First-principles data

formula; symmetry; system; experiment; functional; remark; result
Ba2ZrTiO6; P4/mmm; -; -; DFT-PBE; -; cell volume per atom 14.1 Å³/atom
CuCoFe₂; P4/mmm; -; -; EAM (force field); -; cell volume per atom 11.7 Å³/atom
Si₇C₆Ge; R3m; at 3 GPa; -; GFN1-xTB (tight binding); -; average DOS within approximately ±0.4 eV of the Fermi level 0.170 states/eV per atom
Co₂Fe₂HfY; Imm2; -; -; DFT-PBE; -; cell volume per atom 14.8 Å³/atom
rock-salt LaAs; Fm-3m; -1.5% biaxial strain in the (110) plane; -; DFT-PBE; doubtful; average DOS within approximately ±0.2 eV of the Fermi level 0.099 states/eV per atom
InBaNaP₂; P4̄m2; -; -; PET-OMAD-S (machine-learned potential); -; min. optical phonon freq. at Γ (imag. as negative) -58.00 cm-1
GaScO₃; R32; -; -; DFT-r2SCAN; doubtful: it includes the strain energy of another functional's geometry; formation energy from the elements -2.93 eV atom⁻¹
MoSeTe; -; freestanding sheet; -; HSE06@PBE; doubtful; ionization potential 4.91 eV
VAlC₂; P3m1; -1% biaxial strain in the (0001) plane; -; DFT-PBE; -; cell volume per atom 11.3 Å³/atom
ScNaSe₂; R3̄m; -; -; DFT-HSE06; -; theoretical VBM–CBM gap 2.15 eV
SnPbNF; -; freestanding sheet, -2.4% biaxial strain in its plane; -; WC; doubtful: it relaxed to a cell whose proportions differ from the given one's by over 8%; "average DOS within approximately ±0.2 eV of the Fermi level 0.479 states/eV per atom; strain energy E_s 6.970 meV/atom; mean in-plane 2D stress (positive = tensile) -1.329 N/m"
HfSiC₂; P6₃mc; -; -; GW (G₀W₀@PBEsol); -; theoretical lowest direct bandgap 1.505 eV
ZnCuO₂; P3m1; +3.38% shear strain between [1-100] and [0001]; -; DFT-r2SCAN; -; "mean nearest-neighbour (NN) spacing 1.943 Å; smallest first-neighbour distance of zinc 1.941 Å; longest Zn bond length in the first coordination shell 2.008 Å"
Ta₂S₅; Cmmm; -; -; RPBE; doubtful: it includes the strain energy of another functional's geometry; formation energy from the elements -0.55 eV atom⁻¹
A-type yttrium(III) oxide; -; +1% biaxial strain in the (0001) plane; unstrained Y2O3 (Ia-3): volume 14.91 Å³/atom (diffraction); DFT-PBE; -; cell volume per atom 13.9 Å³/atom
Zn₂CdMgS₄; P3m1; -; -; MACE-MPA-0 (machine-learned potential); -; cell volume per atom 22.4 Å³/atom